[r2SCAN, harmonic] Sc₅S₆ in C2/m, #12: lowest optical phonon at Γ (negative if imaginary) by r2SCAN = 157 cm⁻¹, highest phonon at Γ without the LO shift by r2SCAN = 341 cm⁻¹, lowest phonon among the waves that double the cell (negative if imaginary) by r2SCAN = 93 cm⁻¹, most imaginary phonon (negative, or 0 if there is none) by r2SCAN = 0 cm⁻¹, top of the phonon spectrum by r2SCAN = 341 cm⁻¹, mean phonon frequency by r2SCAN = 233 cm⁻¹
[HSEsol, of the electrons alone, at long wavelengths] CdAlSbTe in Pmn2₁, #31: birefringence = 0.035, refractive index = 2.927
[r2SCAN meta-GGA] MgCdGe₂P₄ in I-4, #82: calculated band gap = 1.76 eV
[r2SCAN0] fluorite calcium fluoride: volume = 13.3 Å³ per atom; vs lab value: volume = 13.59 Å³/atom (diffraction)
[r2SCAN's bands fitted to HSE06's (with spin-orbit coupling)] silver orthosilicate in P4₂/n, #86: band gap of the bands used, in HSE06 with spin-orbit coupling = 1.84 eV
[r2SCAN, Reuss's bound at 300 K] Ti₄GaC₃ MAX phase: Reuss bulk modulus at 300 K by r2SCAN = 178.4 GPa
[r2SCAN+U] In₂V₂O₇ in I4₁md, #109: density = 6.16 g/cm³, energy above competing phases = 68 meV/atom
[r2SCAN+U] Ba3Mn2O8 in R-3m: bulk modulus = 79 GPa